orthorhombic perovskite SrZrO3 [Pnma, no. 62] (under uniaxial strain of -1% in the [010] direction) was studied in r²SCAN, where its conduction-band effective mass equals 0.69 m0.

Sr2ZrTiO6 [P4/mmm, no. 123] was studied in GGA-PBE, where its conduction-band effective mass equals 0.61 m0.

Within GGA-PBEsol, rutile-type FeF2 is found to have a largest local magnetic moment (spin contribution) of 3.499 μB. As measured, FeF2 (P42/mnm) has an ordered moment of 4 μB (for Fe, 23 K).

Ga4Al3PAs6 [R3m, no. 160] was studied in GGA-PBEsol, where its volume per atom equals 22.4 Å³ per atom.

VTa2NbN4 [P3m1, no. 156] (at a pressure of 6 GPa) was studied in r2SCAN+rVV10, where its calculated bandgap equals 0.00 eV.

Within PBE0@PBE, ordered Ga0.5Al0.5Sb [R3m, no. 160] (under uniaxial strain of -1.5% in the [11-20] direction) is found to have a calculated direct band gap of 1.560 eV.

Co7Ge4 [P-6m2] (+0.5% biaxial strain in the (0001) plane) was studied in LDA, where its magnetic moment per atom equals 0.18 μB per atom.

ordered Ga0.25Al0.75N [C2/m, no. 12] was studied in HSE06@PBE, where its calculated bandgap equals 4.01 eV. When Ga0.25Al0.75N (alloy, wurtzite, P63mc) is measured, the band gap is 5.25 eV (film, 300 K, deep-UV photoluminescence).